Calculated properties

Q: What does HSE06 give for InAl5SbAs5 (P3m1) (at 2 GPa)?
A: The unit-cell parameter a is 4.073 angstrom, the c lattice constant is 20.12 angstrom, the density ρ is 4.285 g/cm3, the average nearest-neighbor distance ⟨d$_{NN}$⟩ is 2.465 angstrom, the smallest first-neighbour distance of aluminum is 2.434 angstrom and the maximum distance from Al to its first-shell neighbors is 2.566 angstrom.

Task: estimate the PBEsol result for rock-salt AmP.
Answer: unit-cell parameter a 5.632 angstrom, density ρ 10.19 g/cm3 and average nearest-neighbor distance ⟨d$_{NN}$⟩ 2.816 angstrom
Experimentally, it has a = 5.711 Å (NaCl type).

Q: What does r2SCAN give for orthorhombic LiMgCu$_{12}$Al$_{2}$ (Imm2, #44) (-0.8% equibiaxial strain in (010))?
A: The unit-cell parameter a is 5.125 angstrom, the lattice constant b is 8.485 angstrom, the c lattice constant is 8.841 angstrom, the density ρ is 7.323 g/cm3, the average nearest-neighbor distance ⟨d$_{NN}$⟩ is 2.525 angstrom and the smallest first-neighbour distance of lithium is 2.519 angstrom.

Q: What does r2SCAN give for Sc8BiSbTe6 (Fmm2)?
A: The unit-cell parameter a is 8.416 angstrom, the lattice constant b is 13.61 angstrom, the c lattice constant is 14.57 angstrom, the density ρ is 5.795 g/cm3, the average nearest-neighbor distance ⟨d$_{NN}$⟩ is 2.942 angstrom and the smallest first-neighbour distance of bismuth is 2.971 angstrom.

Task: estimate the rVV10 result for monoclinic PtSeTe (C2/m, #12).
Answer: unit-cell parameter a 12.67 angstrom, lattice constant b 3.977 angstrom, c lattice constant 6.861 angstrom, density ρ 9.057 g/cm3, average nearest-neighbor distance ⟨d$_{NN}$⟩ 2.637 angstrom and angle β between the conventional lattice vectors a and c 121.6 degrees

Task: estimate the rVV10 result for triclinic C$_{4}$H$_{5}$NO$_{4}$S (P$\bar{1}$, #2).
Answer: unit-cell parameter a 6.324 angstrom, lattice constant b 7.315 angstrom, c lattice constant 7.550 angstrom, density ρ 1.820 g/cm3 and average nearest-neighbor distance ⟨d$_{NN}$⟩ 1.217 angstrom
As measured, it has a = 6.331, b = 7.472, c = 7.715 Å (150 K, X-ray diffraction, on the paper's own axes).

Task: estimate the r2SCAN result for orthorhombic KAsHf$_{2}$O$_{6}$ (Amm2, #38).
Answer: unit-cell parameter a 8.129 angstrom, lattice constant b 5.691 angstrom, c lattice constant 5.943 angstrom, density ρ 6.848 g/cm3, average nearest-neighbor distance ⟨d$_{NN}$⟩ 2.043 angstrom and smallest first-neighbour distance of oxygen 1.765 angstrom

Task: estimate the r²SCAN+rVV10 result for hexagonal V$_{3}$Se$_{2}$Te$_{4}$ (P$\bar{6}$m2, #187).
Answer: unit-cell parameter a 3.523 angstrom, c lattice constant 20.80 angstrom, density ρ 6.101 g/cm3 and average nearest-neighbor distance ⟨d$_{NN}$⟩ 2.640 angstrom